Simulation summary

compound, space group, case, functional, remark, result, measured
Hf2N2Se, P63/mmc, -, DFT-HSE06, -, computed direct band gap 2.819 eV, -
Al6PdCa, P4/mmm, -2.4% biaxial strain in the (001) plane, DFT-HSE06, -, volume 19.0 Å3/atom, -
TlRbS5, Cm, -, MACE-MPA-0 (machine-learned potential), doubtful: it relaxed to a cell whose proportions differ from the given one's by over 8%, incompressibility 6 GPa, -
Cs4AuCuAs2, C2/m, +0.75% uniaxial strain along [100], DFT-r2SCAN, -, unit-cell parameter a 7.853 Å; lattice constant b 11.19 Å; unit-cell edge length c 6.536 Å; mass per unit volume 5.449 g/cm³; average nearest-neighbor distance ⟨dNN⟩ 3.015 Å; shortest As–neighbor distance in the first coordination shell 2.327 Å, -
Ga2FeSi, P63/mmc, -2.4% biaxial strain in the (0001) plane, PET-OMat-S (machine-learned potential), without LO-TO splitting, top zone-centre optical mode 414 cm^-1, -
WAs2, C2/m, "+2.4% biaxial strain in the (010) plane, other dimensions held", DFT-r2SCAN, without LO-TO splitting, top zone-centre optical mode 257 cm^-1, -
TiSiC2, Pmn21, -, DFT-HSE06, -, conduction-band effective mass 0.54 m_0, -
NiAs-type MgSe, -, -, DFT (LDA), -, computed direct band gap 2.186 eV, "MgSe (zincblende, F-43m): band gap 4.0 eV"
C4O6, P21/c, at 4 GPa, r2SCAN+D3(BJ), -, volume 9.5 Å3/atom, -
HgInPSe, R3m, -, QSGW, -, computed direct band gap 0.825 eV, -
rock salt CaO, -, -, HSE12s, -, computed electronic band gap 5.66 eV, band gap 6.9 eV (rocksalt)
SrMgZrPt2, I-4m2, -, DFT-HSE06, -, lowest optical phonon frequency at Γ (imaginary shown as negative) 93.48 cm^-1, -
B2PAs, P-4m2, -, DFT-r2SCAN, -, unit-cell parameter a 3.292 Å; unit-cell edge length c 4.662 Å; mass per unit volume 4.191 g/cm³; average nearest-neighbor distance ⟨dNN⟩ 2.000 Å, -
AgCa2, I4/mmm, -, DFT-r2SCAN, -, heat of formation -0.19 eV/atom, -
TiRuV2N4, P3m1, -, TPSS, -, computed electronic band gap 0.00 eV, -
AlMgIrTi, F-43m, -, PET-OMat-S (machine-learned potential), -, volume 15.3 Å3/atom, -
Pb2KCsO3, C2, -, r2SCAN+rVV10, -, volume 23.8 Å3/atom, -
Cu5Si, R32, -, r2SCAN+SOC, -, computed electronic band gap 0.00 eV, -
Sn2PbSrO6, R3, +1.6% uniaxial strain along [0001], DFT-r2SCAN, -, E_strain 0.765 meV/atom; tension-positive uniaxial stress 1.003 GPa, -
AlIn2Sc, P4/mmm, -, optB88-vdW, without LO-TO splitting, top zone-centre optical mode 211 cm^-1, -
SP2O6F2, P-3, -, DD-r2SCANH, -, computed electronic band gap 6.05 eV, -
Pt2YBa, P4/mmm, -, DFT-r2SCAN, -, phonon-limited in-plane resistivity ρab at room temperature 12.19 μΩ-cm; c-axis electron-phonon resistivity at room temperature 22.11 μΩ-cm; λep 0.280; electron mean free path at room temperature 12.36 nm, -
VNbMgO2F8, Cm, +3.6% uniaxial strain along [100], DD-PBE0, -, computed electronic band gap 7.67 eV, -
ordered Mg0.25Cd0.75S, R3m, -, PET-MAD-S 1.6 (machine-learned potential), -, volume 24.7 Å3/atom, -
Al2Te2S, P1, -, DFT-r2SCAN, -, conduction-band effective mass 0.44 m_0, -
Zr2CN, Pnnm, -, DFT-PBEsol, -, ρ(300 K) 40.5 μΩ-cm, -
Cd2Zn2SSe3, P3m1, -, DFT-HSE06, -, volume 25.2 Å3/atom, -
h-Al2Ti, -, -, PBEsol+DMFT, -, highest long-lived on-site d-electron moment in the paramagnetic (PM) phase 0.114 Bohr magnetons; maximum instantaneous local moment of a d shell 1.650 Bohr magnetons; ratio of the quasiparticle effective mass to the band mass 1.156, -
ordered Ag2Si0.5Ge0.5SeS2, Cm, -, DFT-PBEsol, -, volume 22.3 Å3/atom, -
HgGa4P4Se, R3m, -, evGW0@r2SCAN, -, computed electronic band gap 1.68 eV, -
rock salt TaC, -, -0.8% biaxial strain in the (110) plane, optB86b-vdW, -, N(E) within ~0.2 eV of EF 0.312 states/eV per atom; ⟨vF⟩ 9.483 10⁵ m/s; directionally averaged bare plasma frequency 8.249 eV; directionally averaged resistivity–mean free path product 6.980 10⁻¹⁶ Ω m², unstrained TaC (Fm-3m): plasma energy 7.9 eV (fit to optical phase data)
CaAlF6, Fm-3m, +0.75% uniaxial strain along [111], vdW-DF3-opt1, -, N(E) within ~0.2 eV of EF 1.359 states/eV per atom; E_strain 0.055 meV/atom; tension-positive uniaxial stress 0.138 GPa, -